DFT results

SiGeO4 [P1] | SevenNet-l3i5 (machine-learned potential) | volume per atom: 19 A^3/atom
VTaC2 [R-3m, rhombohedral], under biaxial strain of +2% in the (10-10) plane | PBE | volume per atom: 10 A^3/atom
TiTaSi2 [Pm, monoclinic], pressure: 2.5 GPa | PBE | volume per atom: 15 A^3/atom
Sn3As4 [Fd-3m, cubic] | rev-vdW-DF2 | volume per atom: 29 A^3/atom
Al7N2P3As2 [Cm, monoclinic], pressure: 3 GPa | PET-MAD-S 1.6+D3(BJ) (machine-learned potential) | volume per atom: 17 A^3/atom
V2Ir3Cu3 [P-4m2, tetragonal], pressure: 15 GPa | PET-OMat-S (machine-learned potential) | volume per atom: 12 A^3/atom
Pb2ZrTiO6 [Fm-3m, cubic], pressure: 2.5 GPa | PBEsol | volume per atom: 13 A^3/atom
CdZn3S2Se2 [R3m, rhombohedral], under biaxial strain of +1.2% in the (11-20) plane | r2SCAN+D3(BJ) | volume per atom: 22 A^3/atom
YHg [Pm-3m, cubic] | r²SCAN | volume per atom: 26 A^3/atom [measured: volume = 24.92 Å³/atom (diffraction)]
PbHfH6 [C2/m] | PET-MAD-S 1.6 (machine-learned potential) | volume per atom: 9 A^3/atom
In4N3As [Amm2], -1% biaxial strain in the (010) plane | GFN1-xTB (tight binding) | volume per atom: 19 A^3/atom
Cu3Au-type Pt3In, under biaxial strain of +1.6% in the (111) plane | PBEsol | volume per atom: 16 A^3/atom [measured: unstrained Pt3In (Pm-3m): volume = 15.86 Å³/atom (diffraction)]
SnGeS3Se [P1, triclinic], under biaxial strain of +3% in the (001) plane | LDA | volume per atom: 25 A^3/atom
Hf5NbC3N3 [P3m1, trigonal], under biaxial strain of +0.5% in the (0001) plane | CHGNet 0.3.0 (machine-learned potential) | volume per atom: 12 A^3/atom
AuCo2AlO4 [C2/m] | PBEsol | volume per atom: 10 A^3/atom
Pb2HfTiO6 [P4/mmm, tetragonal], pressure: 6 GPa | SevenNet-0 (machine-learned potential) | volume per atom: 13 A^3/atom
AlB2N2Sb [Cm, monoclinic] | revPBE+D3(BJ) (remark: doubtful: it relaxed to a cell whose proportions differ from the given one's by over 8%) | volume per atom: 14 A^3/atom
wurtzite AlN [P63mc, hexagonal] | revPBE+D3(BJ) | volume per atom: 10 A^3/atom [measured: volume = 10.43 Å³/atom (diffraction)]
ordered CdSe0.5Te0.5 [P-3m1, trigonal] | PET-MAD-S 1.6 (machine-learned potential) | volume per atom: 25 A^3/atom
Hg2AsBr [R3m, rhombohedral] | LDA | volume per atom: 30 A^3/atom
19H-SiC [P3m1, trigonal], under biaxial strain of +0.75% in the (11-20) plane | CHGNet 0.3.0+D3(BJ) (machine-learned potential) | volume per atom: 10 A^3/atom [measured: unstrained SiC (P3m1): volume = 10.34 Å³/atom (diffraction)]
ordered W0.5Mo0.5N [P-6m2, hexagonal], P-6m2 chemical order, 25% hetero-pairs | PBEsol | volume per atom: 10 A^3/atom
ZnSiN2 [R3m] | MS2 | volume per atom: 10 A^3/atom
Ni2Ge [P63/mmc, hexagonal], pressure: 10 GPa | PET-OMAD-S (machine-learned potential) | volume per atom: 11 A^3/atom
ordered In0.4Ga0.6As [Imm2, orthorhombic], under biaxial strain of -0.8% in the (001) plane | PET-OMAD-S (machine-learned potential) | volume per atom: 25 A^3/atom
ordered WS1.25Se0.75 [P3m1, trigonal], under biaxial strain of -0.5% in the (0001) plane | PBE+D3(BJ) | volume per atom: 18 A^3/atom
ordered Sn0.125Si0.375Ge0.5 [Pm, monoclinic] | GFN1-xTB (tight binding) | volume per atom: 24 A^3/atom
SrCaTi2O6 [I-42m], at 6 GPa | LDA | volume per atom: 11 A^3/atom
In3P2As [P3m1, trigonal] | LDA | volume per atom: 26 A^3/atom
ordered Si0.5Sn0.5 [P3m1, trigonal], under biaxial strain of +2% in the (11-20) plane | PBEsol | volume per atom: 27 A^3/atom
Hf2Ta3Nb2C7 [I4mm, tetragonal], under biaxial strain of -1% in the (001) plane | PBEsol | volume per atom: 11 A^3/atom
ordered Ga1.5Al0.5O3 [R3, rhombohedral], under biaxial strain of +1.5% in the (0001) plane | PET-OMAD-S (machine-learned potential) | volume per atom: 10 A^3/atom